Calculated properties

## WMoTe4 (Pmma), neutral Mo vacancy, 24-atom cell, from the pure elements
PET-MAD-S 1.6 (machine-learned potential) results
remark: doubtful: it includes the strain energy of another functional's geometry
defect formation energy: 2.73 eV

## tetragonal ordered Sn0.5Si0.5O2 (P-42_1m), neutral vacant silicon site, 24-atom cell, from the pure elements
DFT (PBEsol) results
defect formation energy: 13.90 eV

## orthorhombic MgAlB4 (Immm), neutral vacant magnesium site, 24-atom cell, from the pure elements
SevenNet-0 (machine-learned potential) results
defect formation energy: 1.03 eV

## tetragonal ordered Sc0.5In0.5N (P4/mmm), neutral oxygen interstitial defect, 32-atom cell, from the pure elements
DFT (PBEsol) results
defect formation energy: 0.55 eV

## monoclinic In2AlGaAs3Sb (Pm), neutral arsenic antisite on the indium site (next to 2 As and 2 Sb), 32-atom cell, from the pure elements
DFT (r2SCAN) results
defect formation energy: 1.57 eV

## face-centered cubic gold, neutral monovacancy, 27-atom cell, from the pure elements
DFT (PBEsol) results
remark: doubtful
defect formation energy: 0.47 eV
expt.: Au (Fm-3m): vacancy formation energy 0.92 eV (by differential dilatometry)

## A-lanthanum oxide, neutral vacant oxygen site (6-fold site), 30-atom cell, O-rich
DFT (PBEsol) results
defect formation energy: 6.33 eV

## cubic cesium iodide, neutral vacant iodine site, 32-atom cell, Cs-rich
PET-OMat-S+D3(BJ) (machine-learned potential) results
defect formation energy: 0.07 eV

## trigonal SnGe3Si8 (P3m1), neutral vacant germanium site (site 3 of 3), 36-atom cell, from the pure elements
DFT (PBE) results
defect formation energy: 3.07 eV

## Co3Sn2S2 (R-3m), neutral Co vacancy, 28-atom cell, from the pure elements
vdW-DF-cx results
remark: doubtful: it includes the strain energy of another functional's geometry
defect formation energy: 0.53 eV

## monoclinic ordered Zr0.2Ti0.8N (C2/m), neutral vacant titanium site (site 2 of 2), 30-atom cell, from the pure elements
DFT (PBE) results
remark: doubtful: it includes the strain energy of another functional's geometry
defect formation energy: 3.05 eV

## WC-type niobium nitride (P-6m2), neutral vacant niobium site, 36-atom cell, N-rich
DFT (PBE) results
remark: doubtful: it includes the strain energy of another functional's geometry
defect formation energy: 0.48 eV

## ZrTiO4 (I-4m2), neutral O vacancy (next to 2 Ti and 1 Zr), under +1.6% of biaxial strain in the (001) plane, 30-atom cell, from the pure elements
MACE-MPA-0+D3(BJ) (machine-learned potential) results
defect formation energy: 4.90 eV

## hexagonal ordered Ta0.5Nb0.5C (P-6m2), neutral vacant niobium site, 32-atom cell, from the pure elements
DFT (PBEsol) results
remark: doubtful
defect formation energy: 4.94 eV

## cubic palladium (Fm-3m), neutral interstitial palladium, 27-atom cell, from the pure elements
MEAM (force field) results
defect formation energy: 7.10 eV

## monoclinic In3Al2PAs4 (Cm), neutral phosphorus antisite on the arsenic site (next to 1 Al and 3 In), 30-atom cell, from the pure elements
PET-OMat-S (machine-learned potential) results
defect formation energy: -0.15 eV

## rocksalt hafnium nitride, neutral vacant nitrogen site, 32-atom cell, Hf-rich
DFT (PBEsol) results
defect formation energy: -0.39 eV

## RbSn2AsBr2 (P-6m2), neutral Sn interstitial, 24-atom cell, from the pure elements
DFT (r2SCAN) results
remark: doubtful
defect formation energy: 0.78 eV

## monoclinic ordered Ge0.25Sn0.75O2 (P2/m), neutral vacant tin site (site 1 of 2), 48-atom cell, from the pure elements
DFT (PBE) results
remark: doubtful: it includes the strain energy of another functional's geometry
defect formation energy: 11.92 eV

## ZrTaSi2 (R-3m), neutral Zr vacancy, 28-atom cell, from the pure elements
PET-OMAD-S (machine-learned potential) results
defect formation energy: 2.49 eV

## diamond cubic silicon, neutral fluorine interstitial defect, 32-atom cell, from the pure elements
LAK results
remark: doubtful: it includes the strain energy of another functional's geometry
defect formation energy: -1.13 eV

## Cu2SeTe (Pmm2), neutral Se vacancy, 32-atom cell, from the pure elements
PBE+D3(BJ) results
defect formation energy: 1.02 eV

## trigonal Sn3Ge4Si5 (P3m1), neutral germanium antisite on the tin site (site 3 of 3), 36-atom cell, from the pure elements
optB88-vdW results
remark: doubtful: it includes the strain energy of another functional's geometry
defect formation energy: -0.51 eV

## Pb6SiO8 (P63mc), neutral Cu interstitial, 30-atom cell, from the pure elements
optB88-vdW results
remark: doubtful: it includes the strain energy of another functional's geometry
defect formation energy: 1.32 eV

## orthorhombic HfTiGe2O8 (Immm), neutral vacant oxygen site (next to 2 Ge and 1 Hf), 36-atom cell, from the pure elements
DFT (PBE) results
remark: doubtful: it includes the strain energy of another functional's geometry
defect formation energy: 3.99 eV

## hexagonal Nb5C2N3 (P-6m2), neutral vacant nitrogen site (site 2 of 2), 40-atom cell, from the pure elements
DFT (PBEsol) results
defect formation energy: 4.43 eV

## monoclinic In4GaP2As3 (Cm), neutral hydrogen interstitial defect, 30-atom cell, from the pure elements
DFT (PBE) results
remark: doubtful
defect formation energy: 1.15 eV

## monoclinic LiAuI4 (P2_1/c), neutral lithium antisite on the gold site, 24-atom cell, from the pure elements
PBE+D3(BJ) results
defect formation energy: -1.45 eV

## tetragonal silicon disulfide, neutral vacant silicon site, 30-atom cell, Si-rich
PBE+D3 results
remark: doubtful: it includes the strain energy of another functional's geometry
defect formation energy: 4.52 eV

## orthorhombic ordered In0.75Ga0.25P (Amm2), neutral phosphorus antisite on the gallium site, 32-atom cell, from the pure elements
DFT (PBE) results
remark: doubtful: it includes the strain energy of another functional's geometry
defect formation energy: 2.41 eV

## rocksalt thallium bromide (Fm-3m), neutral vacant thallium site, 32-atom cell, Br-rich
DFT (r2SCAN) results
remark: doubtful: it includes the strain energy of another functional's geometry
defect formation energy: 0.17 eV

## MoSTe (P-3m1), neutral Te-on-Mo antisite, under +3% of biaxial strain in the (0001) plane (on the ordered crystal's own axes), 24-atom cell, from the pure elements
AM05 results
remark: doubtful: it includes the strain energy of another functional's geometry
defect formation energy: 4.03 eV